{"compound": "quartz (SiO2)", "space_group": "P3221, #154", "method": "diffusion Monte Carlo on cohesion (with LDA's fixed nodes, against r2SCAN)", "DMC correction to E_coh [eV per atom]": 0.07}
{"compound": "CaPbF4", "space_group": "P4/mmm, #123", "method": "DFT-r2SCAN", "formation energy from the elements [eV per atom]": -3.38}
{"compound": "CrWOF4", "space_group": "P-1, #2", "method": "r2SCAN+U", "ρ_calc [g cm⁻³]": 6.43, "energy above the convex hull of competing phases [meV/atom]": 117}
{"compound": "CoCl2", "space_group": "P42/nmc, #137", "method": "r2SCAN+U+rVV10", "volume per atom [Å³/atom]": 23.7, "experiment": "CoCl2 (R-3m): volume = 21.09 Å³/atom (diffraction)"}
{"compound": "GdAlF6", "space_group": "Fm-3m, #225", "method": "DFT-r2SCAN", "ρ_calc [g cm⁻³]": 3.80, "energy above the convex hull of competing phases [meV/atom]": 63, "cohesive energy (E_coh) [eV per atom]": 5.69}
{"compound": "LiWO3", "space_group": "Cc, #9", "method": "r2SCAN+U", "ρ_calc [g cm⁻³]": 7.68, "energy above the convex hull of competing phases [meV/atom]": 38, "electronic DOS g(EF) [per eV per atom]": 0.05}
{"compound": "Pb2Th5O12", "space_group": "C2/m, #12", "method": "DFT-PBEsol", "formation energy from the elements [eV per atom]": -3.31}
{"compound": "NaBa2RhO6", "space_group": "Fm-3m, #225", "method": "DFT-PBEsol", "formation energy from the elements [eV per atom]": -1.69}
{"compound": "RbTcF4", "space_group": "C2/c, #15", "method": "r2SCAN+rVV10", "volume per atom [Å³/atom]": 16.6}
{"compound": "Li3PaSe4", "space_group": "P2/c, #13", "method": "DD-r2SCANH with spin-orbit coupling", "DD-r²SCANH Eg(min. direct) − Eg(fundamental) [eV]": 0.02}
{"compound": "YScSe3", "space_group": "Fdd2, #43", "method": "r2SCAN+rVV10", "formation energy from the elements [eV per atom]": -2.07}
{"compound": "KNbV2O8", "space_group": "R-3, #148", "system": "spin-paired calculation", "method": "DFT-r2SCAN", "B0 [GPa]": 18}